DFT results

BaCuN (Cmcm); HSE06; calculated minimum direct energy gap: 0.34 eV
BaZnSiO4 (P63); r²SCAN; calculated minimum direct energy gap: 4.22 eV
NbOCl2 (C2); r2SCAN+rVV10; calculated minimum direct energy gap: 1.19 eV
TaMnFeSi (F-43m); r²SCAN; calculated minimum direct energy gap: 0.71 eV
YBO3 (R-3c); r²SCAN; calculated minimum direct energy gap: 5.80 eV
RbGaH2 (Pnma); HSE06; calculated minimum direct energy gap: 2.19 eV
Li2PdCl6 (C2/m); HSE06; calculated minimum direct energy gap: 2.89 eV
Sr4AsCl5 (Immm); HSE06; calculated minimum direct energy gap: 2.49 eV
icosahedral boron arsenide (B6As); HSE06+D3; calculated minimum direct energy gap: 3.70 eV; density: 3.71 g/cm³; decomposition energy (negative if stable): -173 meV per atom [expt.: density 3.583 g/cm³ (boron carbide type, rhombohedral, 300 K, X-ray); B6As (R-3m): smallest direct gap 3.46 eV (film, room-temperature spectroscopic ellipsometry)]
Sr3YScO6 (R-3c); r²SCAN; calculated minimum direct energy gap: 4.20 eV
CeSiO4 (I41/amd); HSE06; calculated minimum direct energy gap: 3.23 eV
Rb2H2TeO5 (P-1); HSE06; calculated minimum direct energy gap: 4.65 eV
BaBe2O3 (R-3m); HSE06; calculated minimum direct energy gap: 5.43 eV
KLuCdTe3 (Cmcm); HSE06; calculated minimum direct energy gap: 2.22 eV
Lu2Te3 (Cmc21); HSE06; calculated minimum direct energy gap: 2.09 eV
RaSeS (P-1); HSE06; calculated minimum direct energy gap: 2.14 eV
CsGaH2 (Pnma); HSE06; calculated minimum direct energy gap: 1.61 eV
ZnO (F-43m); HSE06; calculated minimum direct energy gap: 2.38 eV; density: 5.66 g/cm³; decomposition energy (negative if stable): 11 meV per atom [expt.: band gap 3.27 eV (zinc blende); ZnO (zincite, P63mc): density 5.675 g/cm³ (at STP)]
Ca3Sb2 (Pnma); HSE06; calculated minimum direct energy gap: 1.42 eV
CaLa2TiO6 (R-3); HSE06; calculated minimum direct energy gap: 5.02 eV
Pb2OS (P4/nmm); HSE06+D3; calculated minimum direct energy gap: 2.01 eV; density: 8.28 g/cm³; decomposition energy (negative if stable): 62 meV per atom
Mg3Ti2O5 (R-3m); HSE06; calculated minimum direct energy gap: 2.28 eV
1T-Gd2CCl2 (P-3m1); r2SCAN+rVV10; calculated minimum direct energy gap: 1.02 eV
Ag3TeI (R3); HSE06; calculated minimum direct energy gap: 1.64 eV